Calculated properties

Cs2Sb (cesium antimonide) (Pnma) / MS2 / cell length a: 16.444 Å / cell parameter along the b axis: 6.460 Å / c-axis length: 11.146 Å [measured: a = 15.985, b = 6.319, c = 10.995 Å (diffraction, on the paper's own axes)]
LaRh intermetallic (Cmcm) / r2SCAN+D4 / cell length a: 3.957 Å / cell parameter along the b axis: 11.422 Å / c-axis length: 4.126 Å
3R-CuInO2 / vdW-DF-cx / cell length a: 3.308 Å / c-axis length: 17.393 Å [measured: a = 3.29, c = 17.39 Å (3-layer polytype, powder)]
Fe2P-type Pd2Ge / GGA-PBE / cell length a: 6.762 Å / c-axis length: 3.506 Å [measured: a = 6.67 Å (C22)]
BaMn2Sb2 (barium manganese antimonide) (I4/mmm) / HSEsol / cell length a: 4.411 Å / c-axis length: 14.285 Å [measured: a = 4.397, c = 14.33 Å (tetragonal ThCr2Si2-type, single crystal, 300 K, single-crystal XRD)]
CdCl2-type NiI2 (R-3m) / vdW-DF2 / cell length a: 4.121 Å / c-axis length: 20.343 Å [measured: a = 3.9 Å (rhombohedral layered, hexagonal setting, XRD)]
BaV2O5(SeO3) (Pnma) / GGA-PBE / cell length a: 14.268 Å / cell parameter along the b axis: 5.419 Å / c-axis length: 9.276 Å [measured: a = 13.929, b = 5.379, c = 8.985 Å (296 K, diffraction, on the paper's own axes)]
Ba2YGaTe5 (barium yttrium gallium telluride) (Cmc21) / PBE+D3 / cell length a: 4.448 Å / cell parameter along the b axis: 19.973 Å / c-axis length: 13.951 Å [measured: a = 4.441, b = 20.035, c = 14.053 Å (153 K, diffraction, on the paper's own axes)]
Cu3CdTi4O12 (copper cadmium titanium oxide) (Im-3) / PBE+D3 / cell length a: 7.403 Å [measured: a = 7.39 Å (diffraction)]
antifluorite Be2C / r2SCANh / cell length a: 4.314 Å [measured: a = 4.339 Å (cubic)]
cubic BSb / HSE06+D3 / cell length a: 5.166 Å
Hg7InS6Cl5 (P-1) / BLYP (remark: it relaxed far from the starting structure) / cell length a: 8.023 Å / cell parameter along the b axis: 11.662 Å / c-axis length: 14.730 Å / α: 111.68 deg / β angle: 108.48 deg / interaxial angle gamma: 88.36 deg